{"compound": "orthorhombic ordered Cd₀.₂Hg₀.₈S₀.₂Te₀.₈", "space_group": "Imm2, No. 44", "method": "Stillinger-Weber (force field)", "volume per atom [A^3/atom]": 31.8}
{"compound": "Co3Pt3Cu2", "space_group": "R3m", "method": "GGA-PBEsol", "remark": "doubtful: it includes the strain energy of another functional's geometry", "enthalpy of formation [eV atom⁻¹]": 0.04}
{"compound": "chalcopyrite CuAlS₂", "space_group": "I4̄2d, No. 122", "measured": "density 3.47 g/cm³ (chalcopyrite), a = 5.323 Å", "method": "GGA-PBEsol", "calculated density [g/cc]": 3.548, "average nearest-neighbour interatomic distance [Å]": 2.271, "unit-cell edge length a [Å]": 5.258, "unit cell dimension c [Å]": 10.47, "average distance from the S site to its 4 nearest neighbors [Å]": 2.274}
{"compound": "hexagonal SnO₂", "space_group": "P6₂22, No. 180", "measured": "SnO2 (P42/mnm): volume 11.92 Å³/atom (diffraction)", "method": "GGA-PBEsol", "volume per atom [A^3/atom]": 22.5}
{"compound": "C", "system": "sheet, +2% uniaxial strain in its plane, at right angles to a shortest lattice vector", "method": "GGA-PBEsol", "remark": "doubtful: the k-mesh, or the interpolation on it, may be too coarse; without LO-TO splitting", "highest phonon wavenumber at q = 0 (without LO–TO splitting) [cm^-1]": 1546}
{"compound": "monoclinic ordered Zr₀.₅Ti₀.₅NbN₂", "space_group": "C2/m, No. 12", "system": "uniaxial strain ∥ [100]: -1%", "method": "GGA-PBE", "DOS near E_F (about ±0.2 eV) [states/eV per atom]": 0.333, "E_strain [meV/atom]": 1.079, "applied uniaxial stress (σ > 0 for tension) [GPa]": -3.241}
{"compound": "ZnSnO3", "space_group": "R3c", "method": "TASK", "CBM effective mass [m0]": 0.25}
{"compound": "WVO4", "space_group": "Pmma", "system": "+1% uniaxial strain along [100], other dimensions held", "method": "GGA-PBE", "average nearest-neighbour interatomic distance [Å]": 1.875, "shortest bond length from W to its first coordination sphere [Å]": 1.887, "maximum distance from W to its first-shell neighbors [Å]": 1.993}
{"compound": "cubic CdF₂", "space_group": "Fm3̄m, No. 225", "system": "lattice fixed to that of HgF₂", "measured": "unstrained CdF2 (fluorite, Fm-3m): bulk modulus 100.53 GPa (295 K, isothermal, ultrasonic pulse)", "method": "DFT-LDA", "bulk elastic modulus [GPa]": 89}
{"compound": "CrNb3S6", "space_group": "P6322", "system": "no spin", "method": "SCAN", "remark": "doubtful: it includes the strain energy of another functional's geometry", "energy difference ΔE relative to the ferromagnetically initialised solution [meV per Cr atom]": 1332}
{"compound": "trigonal Al₂PCl", "space_group": "P3m1, No. 156", "method": "HSE", "calculated minimum direct band gap [eV]": 1.523}
{"compound": "tetragonal MgTiO₃", "space_group": "P4mm, No. 99", "measured": "MgTiO3 (R-3): volume 10.25 Å³/atom (diffraction)", "method": "rev-vdW-DF2", "volume per atom [A^3/atom]": 12.5}
{"compound": "TiW2NbSi4", "space_group": "Pmm2", "method": "rev-vdW-DF2", "lowest ω_opt(Γ) (< 0 if imaginary) [cm^-1]": 49.70}
{"compound": "tetragonal Hf₄CP₄", "space_group": "I4/mmm, No. 139", "system": "-2.4% equibiaxial strain in (001)", "method": "GGA-PBEsol", "volume per atom [A^3/atom]": 22.9}
{"compound": "monoclinic NiAl₂", "space_group": "C2/m, No. 12", "system": "-2.25% equibiaxial strain in (001)", "method": "GGA-PBEsol", "maximum distance from Ni to its first-shell neighbors [Å]": 2.828, "lattice strain Δd/d_0 of the (001) planes [%]": 2.040}
{"compound": "natisite-type Li₂TiSiO₅", "system": "+1.5% equibiaxial strain in (001)", "method": "GGA-PBE", "CBM effective mass [m0]": 2.24}
{"compound": "hexagonal NbWS₄", "space_group": "P6̄m2, No. 187", "method": "GFN1-xTB (tight binding)", "volume per atom [A^3/atom]": 16.8}
{"compound": "BiSb₃S₆", "system": "2D form", "method": "PW91", "electron affinity χ [eV]": 5.19}
{"compound": "TaWSe4", "system": "sheet, +2.4% uniaxial strain along a shortest lattice vector", "method": "r²SCAN", "DOS near E_F (about ±0.2 eV) [states/eV per atom]": 0.438}
{"compound": "zinc-blende SiC", "system": "uniaxial strain ∥ [001]: -1%", "measured": "unstrained SiC (F-43m): volume 10.35 Å³/atom (diffraction)", "method": "r²SCAN", "volume per atom [A^3/atom]": 10.3}
{"compound": "low quartz (SiO₂)", "system": "-2.4% equibiaxial strain in (0001)", "method": "Tersoff (force field)", "E_strain [meV/atom]": 5.376, "mean in-plane stress σ_∥ (positive = tensile) [GPa]": -2.616}
{"compound": "monoclinic ZrVMoSi₆", "space_group": "P2, No. 3", "system": "+1.6% equibiaxial strain in (001)", "method": "GGA-PBEsol", "volume per atom [A^3/atom]": 14.3}
{"compound": "CoIrSi2", "space_group": "P21", "method": "GGA-PBE", "remark": "doubtful: it includes the strain energy of another functional's geometry", "enthalpy of formation [eV atom⁻¹]": -0.50}
{"compound": "hexagonal Y₂SSe₂", "space_group": "P6̄m2, No. 187", "system": "+1% equibiaxial strain in (0001)", "method": "GGA-PBEsol", "unit-cell edge length a [Å]": 4.368, "unit cell dimension c [Å]": 8.922, "calculated density [g/cc]": 4.143, "average nearest-neighbour interatomic distance [Å]": 2.751, "shortest bond length from Y to its first coordination sphere [Å]": 2.522, "maximum distance from Y to its first-shell neighbors [Å]": 2.985}
{"compound": "rhombohedral Sc₂CN", "space_group": "R3̄m, No. 166", "method": "PET-OMat-S (machine-learned potential)", "remark": "without LO-TO splitting", "highest phonon wavenumber at q = 0 (without LO–TO splitting) [cm^-1]": 583}
{"compound": "Sr2AgO6I", "space_group": "Fm-3m", "method": "MACE-MPA-0 (machine-learned potential)", "lowest ω_opt(Γ) (< 0 if imaginary) [cm^-1]": -165.8}
{"compound": "Zr3SiO8", "space_group": "Amm2", "method": "GGA-PBEsol", "enthalpy of formation [eV atom⁻¹]": -3.17}
{"compound": "In2Al3P2As3", "space_group": "R3m", "method": "GGA-PBEsol", "lowest ω_opt(Γ) (< 0 if imaginary) [cm^-1]": 39.31}
{"compound": "trigonal ordered LiCl₀.₅Br₀.₅", "space_group": "P3m1, No. 156", "system": "+2% equibiaxial strain in (0001)", "method": "B3LYP", "calculated minimum direct band gap [eV]": 6.857}
{"compound": "cubic Au₃Sn", "space_group": "Fm3̄m, No. 225", "method": "GGA-PBEsol", "remark": "doubtful", "Fermi-surface average of v_F [10⁵ m/s]": 10.50}
{"compound": "orthorhombic VPbO₄", "space_group": "Cmmm, No. 65", "method": "LAK", "remark": "not the ground state", "total magnetic moment per atom [μ_B/atom]": 0.16}
{"compound": "trigonal CoNi₂Si₆", "space_group": "P3̄m1, No. 164", "method": "AM05", "remark": "doubtful: it includes the strain energy of another functional's geometry", "enthalpy of formation [eV atom⁻¹]": -0.54}